Ir2Al3 (P-3m1) | r2SCAN | volume per atom 15.5 Å3/atom
PaO(IO$_{4}$) (P2$_{1}$2$_{1}$2$_{1}$, #19) | r2SCAN | volume per atom 13.8 Å3/atom
KLiBe$_{2}$F$_{6}$ (P1, #1) | r2SCAN+rVV10 | volume per atom 12.6 Å3/atom
RbIrPbH$_{6}$ (P6$_{3}$mc, #186) | r2SCAN | volume per atom 14.3 Å3/atom
YBe2Si2 (P-3m1) | r2SCAN | volume per atom 16.7 Å3/atom
Pb3TeI3Cl (P-3m1) | vdW-DF3-opt2 | volume per atom 37.8 Å3/atom
IrBe$_{2}$B$_{2}$ (P4/nmm, #129) | r2SCAN | volume per atom 8.9 Å3/atom
TeSe (P1) | r2SCAN+rVV10 | volume per atom 30.3 Å3/atom
CuGaTe$_{2}$ (copper gallium telluride) (C222, #21) | r2SCAN+rVV10 | volume per atom 26.9 Å3/atom
Zr$_{4}$P$_{3}$Te$_{2}$ (R$\bar{3}$m, #166) | r2SCAN+rVV10 | volume per atom 22.2 Å3/atom
α-BiI (C2/m) | r2SCAN+D4 | volume per atom 41.3 Å3/atom [measured: volume = 39.31 Å³/atom (diffraction)]
TlC2O2 (C2/m) | r2SCAN+rVV10 | volume per atom 15.2 Å3/atom
GeBr$_{2}$ (germanium dibromide) (P$\bar{3}$m1, #164) | r2SCAN+D4 | volume per atom 29.6 Å3/atom [measured: GeBr2 (P21/c): volume = 30.49 Å³/atom (diffraction)]
LiCuAl$_{2}$ (P$\bar{3}$m1, #164) | r2SCAN | volume per atom 14.4 Å3/atom
Li$_{3}$MgF$_{2}$ (R$\bar{3}$m, #166) | r2SCAN+rVV10 | volume per atom 12.7 Å3/atom
SrRh2O4 (Pmmn) | r2SCAN | volume per atom 13.2 Å3/atom
BaPoO3 (Imma) | HSE06 | volume per atom 16.8 Å3/atom
Al$_{4}$CO$_{4}$ (aluminum tetraoxycarbide) (Cmc2$_{1}$, #36) | HSE06 | volume per atom 12.4 Å3/atom [measured: volume = 12.46 Å³/atom (diffraction)]
LaTi$_{2}$O$_{5}$F (Pnma, #62) | r2SCAN | volume per atom 12.4 Å3/atom
Ca$_{4}$Cd$_{3}$H (I$\bar{4}$m2, #119) | r2SCAN | volume per atom 25.8 Å3/atom
KSrBi (P6$_{3}$/mmc, #194) | r2SCAN+rVV10 | volume per atom 36.4 Å3/atom
KNa$_{2}$Li$_{2}$Bi$_{4}$ (I4/mmm, #139) | r2SCAN+rVV10 | volume per atom 26.6 Å3/atom
RbBaIrH$_{6}$ (F$\bar{4}$3m, #216) | r2SCAN | volume per atom 15.1 Å3/atom
MgCl$_{2}$ (magnesium chloride) (R$\bar{3}$m, #166) | PBE | volume per atom 26.4 Å3/atom [measured: MgCl2 (P-3m1): volume = 22.68 Å³/atom (diffraction)]